DFT results

* MnCoGa2 in P4/mmm: PET-OMat-S (machine-learned potential) volume 13 Å³ per atom; vs experimental value: MnCoGa2 (Fm-3m): volume = 12.47 Å³/atom (diffraction)
* δ′-NbN in P63/mmc, +2% biaxial strain in the (0001) plane: r2SCAN volume 11 Å³ per atom; vs experimental value: unstrained NbN (P63/mmc): volume = 10.55 Å³/atom (diffraction)
* orthorhombic zirconium titanium germanide (ZrTi9Ge6) in #38, external pressure of 6 GPa: PBE volume 16 Å³ per atom
* rhombohedral cesium copper fluoride (CsCuF2) in #166: PBEsol+U volume 17 Å³ per atom
* wurtzite cuprous iodide, [0001] axis strained uniaxially by -0.8%: MACE-MPA-0+D3(BJ) (machine-learned potential) volume 27 Å³ per atom; vs experimental value: unstrained CuI (P63mc): volume = 28.51 Å³/atom (diffraction)
* Na2CaH2Cl2 in P4/mmm: LDA volume 22 Å³ per atom
* orthorhombic titanium tin sulfide (TiSnS4) in #74, [001] axis strained uniaxially by +1%: PET-MAD-S 1.6 (machine-learned potential) volume 22 Å³ per atom
* BaGaGeH in P3m1: PBEsol volume 20 Å³ per atom
* tetragonal calcium manganese nickel phosphide (CaMnNiP2) in #119: PBEsol volume 14 Å³ per atom
* rhombohedral In2Al3NP4 in #160, external pressure of 6 GPa: r2SCAN volume 19 Å³ per atom
* orthorhombic hafnium germanate (HfGeO4) in #65: r2SCAN volume 11 Å³ per atom; vs experimental value: HfGeO4 (I41/a): volume = 10.34 Å³/atom (diffraction)
* hexagonal gadolinium(III) oxide in #164, [11-20] axis strained uniaxially by -1%: MACE-MPA-0+D3(BJ) (machine-learned potential) volume 14 Å³ per atom; vs experimental value: unstrained Gd2O3 (Ia-3): volume = 15.70 Å³/atom (diffraction)
* MgS2 in P63/mmc: PET-OMAD-S (machine-learned potential) volume 20 Å³ per atom
* HfZr3S8 in Pmm2: PBE volume 21 Å³ per atom
* B2 MgAg in Pm-3m: LDA volume 17 Å³ per atom; vs experimental value: volume = 16.85 Å³/atom (diffraction)
* antiperovskite Fe3GaC, non-spin-polarized: PBEsol volume 10 Å³ per atom
* hexagonal AlBNSb in #187: PBE+D3(BJ) volume 16 Å³ per atom
* monoclinic WMo3S6Se2 in #6, [010] axis strained uniaxially by +0.5%: GFN1-xTB (tight binding) (remark: doubtful: it relaxed to a cell whose proportions differ from the given one's by over 8%) volume 18 Å³ per atom
* rhombohedral Ti2CN in #166, biaxially strained by +2% in the (0001) plane: GFN1-xTB (tight binding) volume 10 Å³ per atom
* monoclinic AlNbP2Cl2 in #10: rev-vdW-DF2 volume 20 Å³ per atom
* monoclinic indium gallium oxide (InGa3O6) in #8: PBE volume 12 Å³ per atom
* orthorhombic tritantalum pentanitride (Ta3N5) in #44, biaxially strained by +1.5% in the (001) plane: PET-OMAD-S+D3(BJ) (machine-learned potential) volume 11 Å³ per atom; vs experimental value: unstrained Ta3N5 (Cmcm): volume = 12.73 Å³/atom (diffraction)
* trigonal Be2Zn2SeSTe2 in #156: PBEsol volume 22 Å³ per atom
* orthorhombic CsRbGa2BrCl5 in #44: MACE-MPA-0 (machine-learned potential) (remark: doubtful: it relaxed to a cell whose proportions differ from the given one's by over 8%) volume 33 Å³ per atom